Simulation summary

When NaBiSe₂ [#166] (constrained to the AgBiSe₂ lattice) is calculated with revPBE+D3(BJ), the calculated smallest direct gap is 0.973 eV. When AlB2N2P [P3m1] is calculated with r²SCAN, the volume is 9.4 Å³/atom. We ran LDA on NbMo₅ [#65] and found that its density of states within about 0.2 eV of the Fermi level is 0.553 states/eV per atom. When TiNbRu₄Al₂ [#166] (+1% (0001) biaxial strain, out-of-plane dimension fixed) is calculated with PBE, the density of states within about 0.2 eV of the Fermi level is 0.575 states/eV per atom, the energy relative to the unstrained cell is 4.480 meV/atom and the mean in-plane stress, positive in tension is 4.781 GPa. We ran PBEsol on K₄CuAgP₂ [#12] ((100) plane strained biaxially by +1.5%) and found that its longest distance from K to its first shell of neighbours is 4.030 Å and its strain normal to the (100) plane is -1.065 %. We ran r²SCAN on PtSn₂ [#157] (constrained to the PtBi₂ lattice) and found that its density of states within about 0.4 eV of the Fermi level is 0.552 states/eV per atom. When In₄AsSb₃ [#115] is calculated with PBE, the volume is 34.8 Å³/atom. We ran PBE on Bi [Pmma] (started as Pmma) and found that its mean Fermi velocity is 15.11 10⁵ m/s. When GaAl [#12] ((001) plane strained biaxially by +2%) is calculated with r²SCAN (remark: doubtful: the k-mesh, or the interpolation on it, may be too coarse), the density of states within about 0.2 eV of the Fermi level is 0.353 states/eV per atom. When CuInI₄ [#164] ((0001) plane strained biaxially by +1.2%) is calculated with PBE+D3(BJ), the strain normal to the (0001) plane is -1.086 %. When SnSrNb₂O₆ [#123] is calculated with MACE-MPA-0 (machine-learned potential) (remark: without LO-TO splitting), the top optical phonon is 546 cm-1. When Ir₂Pt₂GeSi₃ [#6] (uniaxial strain ∥ [100]: +1%) is calculated with PET-OMAD-S (machine-learned potential), the volume is 14.9 Å³/atom. We ran MACE-MPA-0 (machine-learned potential) on Mg₂SnSiO₆ [#146] and found that its shear modulus (Hill average) is 84.70 GPa, its Young's modulus (Hill average) is 214.9 GPa, its elastic constant C11 is 322.9 GPa, its elastic constant C12 is 125.0 GPa, its elastic constant C13 is 66.61 GPa and its elastic constant C33 is 253.7 GPa. Experiment gives BaAu2 (P6/mmm) a volume of 27.44 Å³/atom (diffraction). When BaAu₂ [#191] is calculated with PBEsol, the volume is 27.3 Å³/atom. When RuMo₂Si₆ [#164] is calculated with r²SCAN, the density of states within about 0.2 eV of the Fermi level is 0.516 states/eV per atom. When HfTiSi₄ [#13] is calculated with PBEsol, the volume is 14.8 Å³/atom. We ran r²SCAN on AuSb2 [Pa-3] and found that its density of states within about 0.4 eV of the Fermi level is 0.395 states/eV per atom. We ran vdW-DF-cx on RuCoPtNi [Pmmm] and found that its energy of formation is 0.10 eV/atom. We ran PBEsol on Mo₂WS₉ [#164] and found that its volume is 24.9 Å³/atom. When SnPbGe₂ [#25] ([010], [100] shear strain component = +1.5%) is calculated with PBEsol, the mean distance to the nearest neighbour is 2.616 Å, the shortest distance from Pb to its first shell of neighbours is 2.721 Å and the longest distance from Pb to its first shell of neighbours is 2.867 Å. We ran PBE on SnSi₇C₈ [#160] ((0001) plane strained biaxially by -0.5%) and found that its hole mass (harmonic mean over directions) is 0.620 m_e, its energy relative to the unstrained cell is 0.946 meV/atom and its mean in-plane stress, positive in tension is -2.645 GPa. When Ga₃SbN₄ [#8] (constrained to the Ga₃AlN₄ lattice) is calculated with WC, the hole mass (harmonic mean over directions) is 0.941 m_e. When SnSi₂Ge₃ [#44] (+2.4% (001) biaxial strain, out-of-plane dimension fixed) is calculated with GFN1-xTB (tight binding), the energy relative to the unstrained cell is 13.61 meV/atom and the mean in-plane stress, positive in tension is 3.492 GPa. When InAlO₃ [#140] is calculated with PBE (remark: without LO-TO splitting), the top optical phonon is 858 cm-1. We ran PBE on LaCoIn₄ [#63] and found that its volume is 23.4 Å³/atom. We ran MACE-MPA-0 (machine-learned potential) on zeta-Nb₄C₃ (uniaxial strain ∥ [112̄0]: -1%) (remark: doubtful: the cells may differ in a second way, such as a distortion that only some of them made, so their differences needn't come from the stated change) and found that its energy relative to the unstrained cell is 0.733 meV/atom and its uniaxial stress, positive in tension is -3.112 GPa. We ran PBE on NbWSi₄ [#12] (uniaxial strain ∥ [010]: -1.5%) and found that its volume is 14.1 Å³/atom. When Ti₂RuSeS₂ [#5] is calculated with PET-OMat-S (machine-learned potential), the volume is 15.7 Å³/atom. Experiment gives WN (P-6m2) a bulk modulus of 383 GPa. When delta-WN [P-6m2] is calculated with PBE, the bulk modulus is 378 GPa. We ran PBE on Sr₃Ti₂SnO₉ [#123] ((001) plane strained biaxially by +3%) and found that its mean electron mass is 0.70 m_e. When SnGeO₄ [#65] ((001) plane strained biaxially by +1%) is calculated with LDA, the calculated smallest direct gap is 0.775 eV. We ran PBEsol on LiCaGaP₂ [#119] and found that its lowest optical phonon at the zone centre (negative if imaginary) is 86.62 cm⁻¹.